Th2(BO4)(PO4) (P21/c): calculated and measured properties

Volume. Calculations give 11.35 Å³/atom with DFT-r2SCAN. Experiment gives 11.22 Å³/atom (diffraction).

Density. Calculations give 7.73 g/cm³ with DFT-r2SCAN. Measurements give 7.82 g/cm³ (monoclinic, single crystal, calculated from X-ray cell).